[PET-MAD-S 1.6 (machine-learned potential)] tetragonal Cu3 Hg4 (space group I4/mmm, tetragonal) (remark: without LO-TO splitting): top zone-centre optical mode = 184 cm^-1
[HSE06 hybrid DFT] monoclinic Hg1 Pb3 Sn2 Te6 (space group C2/m, monoclinic): theoretical bandgap energy = 0.00 eV
[r2SCAN meta-GGA] orthorhombic Ag1 Al1 Cu1 Ni1 (space group Pmmm, orthorhombic), biaxially strained by +3% in the (001) plane: average DOS within approximately ±0.2 eV of the Fermi level = 0.413 states/eV per atom, mean Fermi velocity ⟨v_F⟩ = 6.053 10⁵ m/s, direction-averaged in-plane stress σ_ip (positive for tension) = 4.942 GPa
[DFT (PBEsol)] orthorhombic Al1 Ir1 Mo1 Rh1 (space group Pmmm, orthorhombic): S-wave velocity of the polycrystalline material = 2.253 km s⁻¹, θ_D from elastic constants = 312.8 K
[HSE06 hybrid DFT] hexagonal Ba1 Ca1 H1 N1 (space group P6_3mc, hexagonal) (remark: doubtful: the step to a band edge, which was taken from another method's bands, may not hold here): theoretical bandgap energy = 2.72 eV
[r2SCAN meta-GGA] cubic Mg2Ge, +2% uniaxial strain parallel to [001]: theoretical bandgap energy = 0.37 eV; vs lab value: unstrained Mg2Ge (CaF2 type, Fm-3m): band gap = 0.57 eV (indirect, optical)
[DFT-LDA] Mg3Cd2ZnTe6 (space group P-4m2): orientationally averaged effective hole mass (harmonic average) = 0.277 m_e
[SevenNet-l3i5 (machine-learned potential)] tetragonal Mn1 Pt9 Zr2 (space group P4/mmm, tetragonal) (remark: without LO-TO splitting): top zone-centre optical mode = 210 cm^-1
[HSE06 hybrid DFT] tetragonal Cs2 Ge1 Mg1 S4 (space group I-42m, tetragonal): theoretical bandgap energy = 3.99 eV
[DD-RSH-CAM] α-WCl6, under 1.5 GPa: theoretical bandgap energy = 3.21 eV
[DFT (PBEsol)] orthorhombic ordered Mg0.4Zn0.6S (space group Imm2, orthorhombic): CBM effective mass = 0.20 m_e
[r2SCAN meta-GGA] hexagonal Cr1 N1 (space group P-6m2, hexagonal): volume = 8.0 A^3/atom; vs lab value: Cr1 N1 (Fm-3m): volume = 8.92 Å³/atom (diffraction)
[DFT (PBEsol)] monoclinic As1 Na2 O4 Y1 (space group P2/m, monoclinic): CBM effective mass = 0.45 m_e
[AM05] hexagonal LiO (space group P63/mmc), +0.75% uniaxial strain along [1-100]: CBM effective mass = 0.89 m_e
[PET-OMat-S (machine-learned potential)] hexagonal N3 Nb1 Ta2 (space group P-6, hexagonal), biaxially strained by +0.75% in the (0001) plane: strain energy = 2.515 meV atom⁻¹, direction-averaged in-plane stress σ_ip (positive for tension) = 4.601 GPa
[HSE06 hybrid DFT] MgLa3N (space group Pmmm): theoretical bandgap energy = 0.00 eV
[WC] tetragonal Co1 Rh2 Sb1 (space group I4/mmm, tetragonal): volume = 14.4 A^3/atom
[rSCAN] HfCu6Sb (space group P4/mmm): average DOS within approximately ±0.2 eV of the Fermi level = 0.328 states/eV per atom
[r2SCAN meta-GGA] Sr2NbIrO6 (space group Fm-3m) (remark: doubtful): CBM effective mass = 0.37 m_e
[r2SCAN+D4] monoclinic Ga6 In1 P4 Sb3 (space group Cm, monoclinic): strong optical absorption onset E_onset at 10 μm⁻¹ = 2.006 eV, reflectance at 589 nm = 38.76 %, RI at 589 nm = 4.214, k at 589 nm = 0.584, RI at 193 nm = 1.114, k at 193 nm = 2.614
[DFT (PBEsol)] cubic N1 Sc2 Ti6 (space group Fm-3m, cubic), -3% uniaxial strain parallel to [001]: volume = 16.2 A^3/atom
[PBEsol0] α-GeSe, biaxially strained by -1.5% in the (001) plane: theoretical minimum vertical band gap = 2.051 eV; vs lab value: unstrained GeSe (Pnma): smallest direct gap = 1.15 eV (single crystal, room-temperature absorption)
[PBEsol+SOC] tetragonal Pu (space group I4/mmm, tetragonal): average DOS within approximately ±0.4 eV of the Fermi level = 3.179 states/eV per atom, largest local spin magnetic moment μ_spin = 3.835 μ_B, highest atom-resolved orbital moment m_L in absolute value = 1.399 μ_B
[PET-OMat-S (machine-learned potential)] tetragonal Fe1 Mg1 Pd6 (space group P4/mmm, tetragonal), biaxially strained by +1% in the (001) plane: strain energy = 1.063 meV atom⁻¹, direction-averaged in-plane stress σ_ip (positive for tension) = 1.101 GPa